Calculated properties

BaSbCl (Pnma, no. 62) was studied in PBE, where its average volume per atom equals 32.7 Å3/atom. Within r2SCAN, L21 Co2TaGa is found to have a shear modulus of 106 GPa and a Young modulus of 275 GPa. Within r2SCAN, CsAu2F7 (C2/c, no. 15) is found to have a ΔEf of -1.64 eV per atom. Within PBEsol, V9As (R-3m) is found to have a crystallographic density Dx of 6.85 g cm⁻³ and a total density of states (TDOS) at EF of 1.18 per eV per atom. Within r2SCAN, CsNa2Pb2F7 (I4/mmm, no. 139) is found to have an average volume per atom of 19.4 Å3/atom. Within r2SCAN+rVV10, Ra4CuO5 (Immm, no. 71) is found to have a ΔEf of -2.29 eV per atom. Within r2SCAN+rVV10, Al2CrS4 (I4/m, no. 87) is found to have a crystallographic density Dx of 2.63 g cm⁻³, a decomposition energy (negative if stable) of 59 meV atom⁻¹ and a cohesion energy of 4.46 eV per atom. Experiment gives Al2CrS4 (spinel, Fd-3m) a density of 3.19 g/cm³ (X-ray density). Ti6Sn5 (P63/mmc) was studied in r2SCAN, where its average volume per atom equals 19.3 Å3/atom. Measurements on it find a volume of 19.04 Å³/atom (diffraction). Within a learned potential, which relaxed it where DFT didn't, La2CuNiO5 (C2/m, no. 12) is found to have a MLIP equilibrium volume V0 of 12.78 Å3/atom, a formation energy (MLIP relaxation, no DFT) of -2.498 eV per atom and a MLIP hull distance at the MLIP-optimized geometry of 52 meV atom⁻¹. Within r2SCAN+rVV10, Eu2Pd6P3 (P-62m, no. 189) is found to have an average volume per atom of 17.4 Å3/atom. Within r2SCAN+U, Cr2UO6 (P-31m) is found to have a ΔEf of -2.83 eV per atom. SbF3 (Pnma) was studied in HSE06, where its calculated smallest valence-to-conduction band separation at the same k-point equals 5.85 eV. Within PBEsol, YMgAl (R-3m, no. 166) is found to have an average volume per atom of 22.2 Å3/atom. Li3Fe5VF18 (P321) was studied in r2SCAN+U, where its ΔEf equals -2.79 eV per atom. La3Mg4Ag2 (P-62m) was studied in r2SCAN, where its crystallographic density Dx equals 4.93 g cm⁻³, its decomposition energy (negative if stable) equals 36 meV atom⁻¹, its cohesion energy equals 2.90 eV per atom and its total density of states (TDOS) at EF equals 0.97 per eV per atom. Within r2SCAN, α-CoV2O6 (C2/m) is found to have a crystallographic density Dx of 4.24 g cm⁻³ and a cohesion energy of 5.70 eV per atom. Within r2SCAN+rVV10, Y2CuO4 (I4/mmm, no. 139) is found to have a max. atomic moment of 0.49 μ_B, a saturation magnetic polarisation Js of 0.00 T and an energetic preference for ferromagnetism over the lowest-lying alternative ordering of -94 meV per magnetic atom. Within r2SCAN, LiMnRhO4 (Imma) is found to have a magnetic moment per atom of 0.00 μB/atom. Within r2SCAN+U, hematite (Fe2O3) is found to have a shear modulus of 93 GPa and a Young modulus of 243 GPa. In experiments on it, the shear modulus is 94 GPa (hematite) and the Young's modulus is 275 GPa (hematite). Within PBEsol, V3Sb2 (R-3m, no. 166) is found to have an average volume per atom of 17.3 Å3/atom. MgBe3SiC3 (P2_1/m, no. 11) (start: r²SCAN) was studied in G0W0 from r2SCAN, where its minimum direct band gap Eg (G0W0 on r2SCAN) equals 3.02 eV and its smallest vertical gap minus band gap by single-shot GW on r2SCAN orbitals equals 0.29 eV. Within PBE+D3, AsCl7 (R3m, no. 160) is found to have a crystallographic density Dx of 1.47 g cm⁻³. BaFeF5 (Cm, no. 8) was studied in r2SCAN, where its magnetic moment per atom equals 0.00 μB/atom. BeCoO2 (I-42d, no. 122) was studied in r2SCAN, where its ΔEf equals -2.00 eV per atom. Within r2SCAN+U+rVV10, Cs2MnPdCl6 (I4/mmm, no. 139) is found to have a max. atomic moment of 4.30 μ_B, a saturation magnetic polarisation Js of 0.00 T and an energetic preference for ferromagnetism over the lowest-lying alternative ordering of -26 meV per magnetic atom. cubic Cs3Sb was studied in diffusion Monte Carlo on cohesion (with LDA's fixed nodes, against r2SCAN+rVV10), where its DMC correction to the cohesive energy equals -0.13 eV per atom. YNiIr (Imma, no. 74) was studied in r2SCAN, where its magnetic moment per atom equals 0.00 μB/atom. Ag2SnTe2Se (Cm, no. 8) was studied in HSE06, where its average volume per atom equals 31.9 Å3/atom. Within r2SCAN, CsCl-type ScAg is found to have a bulk modulus of 89 GPa. NiGeTe (Pca21) was studied in r2SCAN+rVV10, where its average energy of the filled Ni d states equals -2.20 eV. Within PBE, UAuSi (P6_3/mmc, no. 194) is found to have an average volume per atom of 20.8 Å3/atom. When UAuSi (P-6m2) is measured, the volume is 20.18 Å³/atom (diffraction). Within r2SCAN, KCuHgS2 (I-4m2, no. 119) is found to have a ΔEf of -0.53 eV per atom.